Computed values

Q: What does PET-OMat-S (machine-learned potential) give for Zr4InAlC2 in P-6m2?
A: The wavenumber of the lowest-lying optical phonon at the Brillouin zone centre (negative if imaginary) is 58.59 cm-1.

Task: estimate the WC result for InScO3 in R32.
Answer: electron effective mass m* 0.35 m_e

Q: What does PBEsol give for 1T-HfS2?
A: The calculated bandgap energy is 0.73 eV.
Experiment gives it a band gap of 2.06 eV (20 K, transmittance and thermoreflectance).

Task: estimate the PBEsol result for MgSnGe2N4 in Cm (at 10 GPa).
Answer: mean atomic volume 12.3 Å³/atom

Task: estimate the MACE-MPA-0 (machine-learned potential) result for vacancy-ordered double perovskite Cs2SnI6 ((110)-plane biaxial strain: -1%).
Answer: wavenumber of the lowest-lying optical phonon at the Brillouin zone centre (negative if imaginary) 11.45 cm-1

Q: What does LDA give for Ruddlesden–Popper Li2SrNb2O7 in I4/mmm (+1.5% uniaxial deformation along [001], cell otherwise fixed)?
A: The directionally averaged hole effective mass (harmonic mean) is 1.711 m_e.

Task: estimate the PET-OMat-S (machine-learned potential) result for a sheet of NbOS (biaxial in-plane strain ε = -2.4%).
Answer: strain energy E_s 18.18 meV per atom and mean normal membrane stress (tension positive) -4.316 N/m

Q: What does rSCAN give for VGa2 in P6422?
A: The formation energy from the elements is -0.05 eV atom⁻¹.

Task: estimate the LDA result for BaMg2Bi2 in P-3m1 (+2.4% uniaxial deformation along [0001], cell otherwise fixed).
Answer: strain energy E_s 3.665 meV per atom and uniaxial stress (tension positive) 1.499 GPa

Q: What does revPBE give for TaNbN2 in P-6m2 ((0001) in-plane biaxial strain of +2%, no out-of-plane cell relaxation)?
A: The D(E) averaged from about 0.2 eV below to about 0.2 eV above E_F is 0.208 states/eV per atom and the mean Fermi velocity ⟨v_F⟩ is 4.436 10⁵ m/s.

Task: estimate the r2SCAN result for fcc Ni.
Answer: D(E) averaged from about 0.2 eV below to about 0.2 eV above E_F 1.441 states/eV per atom, mean Fermi velocity ⟨v_F⟩ 3.181 10⁵ m/s, spin polarization around the Fermi energy -80.31 % and highest spin moment of any atom 0.771 Bohr magnetons
As measured, Ni (Fm-3m) has an ordered moment of 0.6 μB (for Ni, reduced to saturation at 0 K).

Task: estimate the r2SCAN result for W2IrPt in Pmm2.
Answer: formation energy from the elements -0.28 eV atom⁻¹

Task: estimate the PBEsol result for HfSnGe2O8 in Cmm2 ((001)-plane biaxial strain: +0.75%).
Answer: mean atomic volume 11.0 Å³/atom

Q: What does WC give for LaIrGe3 in I4mm ((001)-plane biaxial strain: +2%)?
A: The D(E) averaged from about 0.2 eV below to about 0.2 eV above E_F is 0.344 states/eV per atom.

Q: What does optB88-vdW give for CoAg2 in Fm-3m?
A: The mean Fermi velocity ⟨v_F⟩ is 1.743 10⁵ m/s, the spin polarization around the Fermi energy is -82.32 % and the highest spin moment of any atom is 1.727 Bohr magnetons.

Q: What does PBE give for InGa2AlSe6 in Cm?
A: The first-shell ⟨d⟩ at the Se site is 2.633 angstrom.